First-principles data

Crystal	Space group	Case	Functional	Volume per atom [Å3/atom]	experiment
Ti4AlInN2	P-6m2	SL with (m, n) = (1, 1)	PET-MAD-S 1.6 (machine-learned potential)	14	-
MoGeSi	I4mm	-	DFT-PBEsol	14	-
2H-WSSe	-	-	DFT (LDA)	18	-
B1 strontium sulfide	-	-	PET-MAD-S 1.6+D3(BJ) (machine-learned potential)	27	volume = 27.27 Å³/atom (diffraction)
Na2BiSbS3Te	Cm	2 + 2 superlattice	DFT-PBE	26	-
In2Al2SbAs2P	Pmm2	SL with (m, n) = (1, 1)	DFT-PBE	27	-
rhombohedral LAO	-	-	DFT-PBEsol	11	volume = 10.85 Å³/atom (diffraction)
ZrSnS3Te	P21	SL with (m, n) = (4, 4)	DFT-PBE	34	-
LaThAg4	P6/mmm	SL with (m, n) = (1, 1)	PET-OMat-S (machine-learned potential)	24	-
HfTaZr2Nb2N6	P3m1	SL with (m, n) = (1, 1)	DFT-PBE	11	-
WMoP2SbAs	Pm	2 + 2 superlattice	DFT-PBEsol	17	-
CsLuSeS	P2/m	SL with (m, n) = (1, 1)	DFT-r2SCAN	30	-
In2GaAlO6	R3	-	WC	11	-
In2AlGaN4	I-4	1 + 1 superlattice	PET-OMat-S (machine-learned potential)	13	-
Nb2Mo4IrPt	Pm	-	PET-OMat-S (machine-learned potential)	16	-
Fe2MnCoB4	Pm	SL with (m, n) = (1, 1)	PET-OMat-S (machine-learned potential)	8	-
InGaAl2O6	Cm	SL with (m, n) = (1, 1)	SevenNet-0 (machine-learned potential)	11	-
LiSbS2	P4/mmm	-	revTPSS	20	-
ZrNbCN	P4mm	4 + 4 superlattice	DFT-PBEsol	11	-
Cs2HgPbF6	P4/mmm	1 + 1 superlattice	DFT-PBEsol	21	-
V3Mn3SnPb	P-6m2	SL with (m, n) = (1, 1)	PET-OMat-S (machine-learned potential)	15	-
SnPbSTe	Pm	4 + 4 superlattice	MACE-MPA-0 (machine-learned potential)	32	-
HfZrTi2Nb2N6	P3m1	SL with (m, n) = (2, 2)	DFT-PBEsol	10	-
CoPt2Cu3	P3m1	-	MACE-MPA-0 (machine-learned potential)	13	-